First-principles data

Calculations on KNaH$_2$ (110) (space group P4/mmm) (10.3 Å thick) with DFT (LDA) yield an electron affinity (EA) of 1.35 eV.
Calculations on a thin (001)-oriented layer of cesium iodide (approx. thickness 8 Å, Rb instead of the outermost Cs) with DFT-PBE yield an electron affinity (EA) of 1.80 eV.
With PBE+D3(BJ), we obtain for a 2D sheet of 3R-tungsten disulfide (1L) an electron affinity (EA) of 3.76 eV.
Measurements on BN (cubic, F-43m) find an electron affinity of -0.3 eV. With vdW-DF-cx, we obtain for boron nitride (110) (space group F-43m) (12.7 Å thick) an electron affinity (EA) of 4.26 eV.
Experimentally, MoO3 (Pnma) has an electron affinity of 6.4 eV. Calculations on a 2D sheet of molybdenum(VI) oxide-II (space group P2$_1$/m) (1L) with r²SCAN+rVV10 yield an electron affinity (EA) of 6.65 eV.
Experiment gives CuInSe2 (chalcopyrite, I-42d) an electron affinity of 4.58 eV (300 K). Calculations on chalcopyrite copper indium diselenide (110) (space group I-42d) (10.2 Å thick) with DFT-PBEsol yield an electron affinity (EA) of 4.48 eV.
Calculations on chalcopyrite silver aluminium sulfide (110) (space group I-42d) (9.9 Å thick) with PW91 yield an electron affinity (EA) of 4.09 eV.
Calculations on a 2D sheet of WMoSe$_4$ (space group Pmmn) (2-layer) with optB88-vdW yield an electron affinity (EA) of 4.02 eV.
Experimentally, SnSe (orthorhombic (GeS-type, Pnma)) has an electron affinity of 4.03 eV ((100) face, photoemission plus optical absorption). With HSE06@PBE, we obtain for a 2D sheet of orthorhombic tin monoselenide (space group Pnma) (1L) an electron affinity (EA) of 3.14 eV.
In the lab, CuSbS2 (Pnma) shows an electron affinity of 3.43 eV (XPS). Calculations on the (100) surface of CuSbS2 (space group Pnma) (15.0 Å film) with DFT-PBEsol yield an electron affinity (EA) of 4.89 eV.
With DFT-PBEsol, we obtain for cinnabar-type mercury selenide (10-10) (13.5 Å thick) an electron affinity (EA) of 4.75 eV.
With HSE06@PBE, we obtain for a sheet of PbBrI (space group R3m) (1 layer) (remark: doubtful) an electron affinity (EA) of 3.57 eV.
With DFT (r2SCAN), we obtain for a (001) film of YbTe (about 12 Å thick) (remark: 4f levels left out) an electron affinity (EA) of 3.23 eV.
Calculations on a 2D sheet of Sn$_2$GeSe$_6$ (space group C2/m) (2-layer) with PBE+D3 yield an electron affinity (EA) of 5.51 eV.
Calculations on chalcopyrite silver thiogallate (110) (6.0 Å thick) with revPBE yield an electron affinity (EA) of 4.00 eV.
Calculations on a thin (001)-oriented layer of barium orthostannate (approx. thickness 13 Å, Pb instead of the outermost Ba) with HSE06@PBE yield an electron affinity (EA) of 2.53 eV.
In experiments on PbSe (Fm-3m), the electron affinity is 4.2 eV. Calculations on B1 lead selenide (110) (17.6 Å thick) with hybrid DFT (HSE06) yield an electron affinity (EA) of 3.70 eV.
When SnO (P4/nmm) is measured, the electron affinity is 3.8 eV (printed film about 4 nm thick, UPS). With r²SCAN+rVV10, we obtain for a 2D sheet of tetragonal tin monoxide (2-layer) an electron affinity (EA) of 3.53 eV.
With DFT-PBE, we obtain for Sc$_2$AlN$_3$ (001) (space group Immm) (13.7 Å thick) an electron affinity (EA) of 2.67 eV.
With DFT (r2SCAN), we obtain for a 2D sheet of SnPt$_2$S$_2$Se$_4$ an electron affinity (EA) of 4.34 eV.
Calculations on sodium bismuth sulfide (11-20) (space group R-3m) (8.0 Å thick) with HSE06@PBE yield an electron affinity (EA) of 2.70 eV.
As measured, LiI (Fm-3m) has an electron affinity of 1.4 eV. Calculations on the (110) surface of LiI (space group Fm-3m) (12.8 Å film) with DFT-PBE yield an electron affinity (EA) of 2.15 eV.
With DFT-PBE, we obtain for a 2D sheet of AlIn$_5$Se$_6$ (remark: doubtful) an electron affinity (EA) of 4.30 eV.
With r²SCAN+rVV10, we obtain for a sheet of InTe an electron affinity (EA) of 3.70 eV.
Calculations on Al$_6$As$_5$P (010) (space group Cm) (18.1 Å thick) with PBE+D3(BJ) yield an electron affinity (EA) of 4.21 eV.
With DFT (LDA), we obtain for a 2D sheet of MgZnBr$_4$ (space group C2/m) (1L) an electron affinity (EA) of 3.82 eV.
Calculations on a (001) film of MgTe (about 12 Å thick, with S for the outermost Te) with r²SCAN+SOC yield an electron affinity (EA) of 3.15 eV.
With DFT-PBEsol, we obtain for the (010) surface of B4N3P (space group Cm) (5.5 Å film) (remark: doubtful: the cells may differ in a second way, such as a distortion that only some of them made, so their differences needn't come from the stated change) an electron affinity (EA) of 3.12 eV.
With DFT-PBEsol, we obtain for the (100) surface of Ga3AsSb2 (space group I-4m2) (4.2 Å film) an electron affinity (EA) of 4.08 eV.
Measurements on SrO (Fm-3m) find an electron affinity of 1 eV. Calculations on rock-salt strontium oxide (001) (7.8 Å thick) with hybrid DFT (HSE06) yield an electron affinity (EA) of 1.19 eV.
Calculations on a 2D sheet of antimony sulfide (space group C2/m) (2-layer) with rVV10 yield an electron affinity (EA) of 4.95 eV.
Calculations on the (11-20) surface of Al2PAs (space group R3m) (7.9 Å film) with revPBE yield an electron affinity (EA) of 4.22 eV.